DFT results

r2SCAN+D3(BJ)+SOC run on Cd2HgZnTeSe2S (space group Pm) finished: mean electron effective mass = 0.07 electron masses
r²SCAN run on MnCo (space group Pmma), -0.5% (001) biaxial strain (remark: without LO-TO splitting) finished: highest zone-center phonon frequency = 331 cm⁻¹
ωB97X run on Cu2GaAlTe4 (space group I-4) finished: calculated smallest direct gap = 5.717 eV [measured: Cu2GaAlTe4 (alloy, I-42d): band gap 1.65 eV (film, optical absorption)]
rev-vdW-DF2 run on ZrRuIrAl (space group F-43m) finished: bulk modulus = 212 GPa
PBEsol run on RbY2TlTe4 (space group P-6m2) finished: formation energy = -1.21 eV per atom
GW (G0W0@HSE06) run on B₅N₃PAs (space group Imm2), at 6 GPa finished: calculated smallest direct gap = 1.526 eV
PET-OMAD-S (machine-learned potential) run on Pb4HgSTe4 (space group R3m) (remark: doubtful: the cell is unstable against strain in DFT) finished: elastic constant C11 = 45.49 GPa, elastic constant C12 = 49.20 GPa, elastic constant C13 = 36.71 GPa, elastic constant C33 = 59.52 GPa, elastic constant C44 = -5.33 GPa
LDA run on Pb₂ZnO₂I₂ (space group C2/m) finished: mean electron effective mass = 0.38 electron masses